Computed values

Within GW (G0W0 from PBE), zinc-blende GaAs is found to have a theoretical band gap of 1.21 eV. When it is measured, the band gap is 1.42 eV (298 K, direct). Within PBE+D3, B1 MgO is found to have a volume of 9.4 Å³ per atom. Experiment gives it a volume of 9.34 Å³/atom (diffraction). GeSi2C2Sn in Imm2, No. 44 was studied in r²SCAN, where its density of states within about 0.2 eV of the Fermi level equals 0.234 states/eV per atom. In2GaAl2As5 in Imm2 was studied in PBEsol, where its volume equals 24.8 Å³ per atom. Within PBE, Ga8P7As in F-43m (+2.25% biaxial strain in the (111) plane) is found to have a volume of 21.9 Å³ per atom. Within PBEsol, the potassium oxide KO in P-62m, No. 189 (remark: doubtful) is found to have a hole mass (harmonic mean over directions) of 5.770 m_e. A 2D sheet of MgCuClBr3 was studied in WC (remark: doubtful: it includes the strain energy of another functional's geometry), where its energy of formation equals -1.07 eV per atom. intermetallic TaZn2 in Cmmm, No. 65 was studied in PET-OMat-S (machine-learned potential), where its bulk modulus equals 129 GPa. Within PET-MAD-S 1.6 (machine-learned potential), the tin silicide SnSi2 in Cm, No. 8 is found to have a volume of 24.7 Å³ per atom. Within r²SCAN, 19H-SiC (-0.5% (10-10) biaxial strain) is found to have a lattice constant c of 47.60 Å, a density of 3.252 g/cm³, a mean distance to the nearest neighbour of 1.878 Å, a shortest distance from C to its first shell of neighbours of 1.877 Å, a longest distance from C to its first shell of neighbours of 1.886 Å and a strain normal to the (10-10) plane of 0.152 %. When unstrained SiC (19H, P3m1) is measured, a = 3.08, c = 47.85 Å. When unstrained SiC (α, P63mc) is measured, the density is 3190 kg/m³, or 3.19 g/cm³ (ceramic). TiSiO4 in P63mc (+0.5% biaxial strain in the (0001) plane) was studied in HSE06, where its theoretical band gap equals 5.76 eV. Within PW91, KCu2NbSe4 in Ama2 (-2.4% biaxial strain in the (001) plane) is found to have a theoretical band gap of 1.41 eV. Within PBE, the scandium vanadium silicide ScVSi2 in Pmma, No. 51 (under an applied pressure of 7.5 GPa) is found to have a density of states within about 0.2 eV of the Fermi level of 0.883 states/eV per atom. ordered Sn1.5Ge1.5N4 in P-6, No. 174 (uniaxially strained by +1% along [1-100]) was studied in PBEsol (remark: doubtful: the differences between the cells may be largely numerical noise or rounding), where its mean electron mass equals 0.16 electron masses. InTe in Fm-3m (at 1 GPa) was studied in PBEsol, where its density of states within about 0.2 eV of the Fermi level equals 0.438 states/eV per atom. orthorhombic perovskite BaPbO3 (+1% strain along the [100] axis, no transverse cell relaxation) was studied in PBEsol, where its lowest optical phonon at the zone centre (negative if imaginary) equals 50.10 cm⁻¹. CsCl-type CoSi in Pm-3m, No. 221 was studied in MACE-MPA-0 (machine-learned potential), where its bulk modulus equals 264 GPa. Measurements on CoSi (P213) find a bulk modulus of 207 GPa. Within PBE, Li2SnMoO6 in R3 (remark: without LO-TO splitting) is found to have a top optical phonon of 800 cm⁻¹. ordered Ge0.25Si0.75 in P-6m2, No. 187 was studied in PBEsol, where its volume equals 20.7 Å³ per atom. the lead zirconium titanium oxide Pb3ZrTi2O9 in P4mm, No. 99 (+2% (001) biaxial strain) was studied in PBEsol, where its hole mass (harmonic mean over directions) equals 0.531 m_e, its energy relative to the unstrained cell equals 5.869 meV/atom and its mean in-plane stress, positive in tension equals 3.841 GPa. ordered Ge0.375Si0.625 in Cmm2, No. 35 (uniaxially strained by -0.8% along [010]) was studied in Tersoff (force field) (remark: without LO-TO splitting), where its top optical phonon equals 516 cm⁻¹. A 2D sheet of VSeTe (uniaxial strain of +3% parallel to the shortest primitive vector) was studied in r²SCAN+rVV10, where its mean electron mass equals 0.79 electron masses. Within PET-OMAD-S (machine-learned potential), alpha-Mg3Sb2 is found to have a volume of 25.7 Å³ per atom. In experiments on it, the volume is 26.18 Å³/atom (diffraction). Within PBEsol, NaKH2O2 in Pm, No. 6 is found to have a density of 2.022 g/cm³, a mean distance to the nearest neighbour of 1.461 Å, a lattice constant a of 3.875 Å, a lattice constant b of 3.832 Å, a lattice constant c of 5.530 Å and a β of the conventional cell of 106.0 °. Within GFN1-xTB (tight binding), ordered CuCl0.5I0.5 in R-3m, No. 166 is found to have an elastic constant C33 of 97.59 GPa, an elastic constant C44 of 25.04 GPa, a Poisson's ratio (Hill average) of 0.350, a longitudinal speed of sound in a polycrystal of 4.265 km/s, a transverse speed of sound in a polycrystal of 2.050 km/s and an elastic Debye temperature of 250.7 K. the yttrium hafnium titanium oxide Y2HfTiO7 in Cm, No. 8 (under an applied pressure of 2.5 GPa) was studied in r²SCAN, where its theoretical band gap equals 3.17 eV. Within PET-OMAD-S (machine-learned potential), ordered MgI0.25Br1.75 in Cm, No. 8 is found to have a shear modulus (Hill average) of 17.73 GPa, a Young's modulus (Hill average) of 43.93 GPa, a Poisson's ratio (Hill average) of 0.239, a longitudinal speed of sound in a polycrystal of 3.570 km/s, a transverse speed of sound in a polycrystal of 2.091 km/s and an elastic Debye temperature of 230.9 K. Within r²SCAN, TiTaWVC2 in Pm (+0.75% uniaxial strain along [100]) is found to have a longest distance from V to its first shell of neighbours of 2.101 Å and a mean transverse strain of -0.159 %. Within PBE+D3(BJ), V2Sn3S8Se2 in P3m1, No. 156 is found to have an energy of formation of -0.56 eV per atom. Within PBEsol, ordered Cd0.5Zn0.5S in P3m1, No. 156 (+3% (0001) biaxial strain) is found to have a strain normal to the (0001) plane of -2.178 %. LaSiGeNbO8 in I-4m2, No. 119 was studied in PBE, where its theoretical band gap equals 2.57 eV. the sodium silver iron oxide Na11Ag3Fe2O9 in P3, No. 143 was studied in PBE+U, where its lattice constant a equals 6.633 Å and its lattice constant c equals 11.44 Å.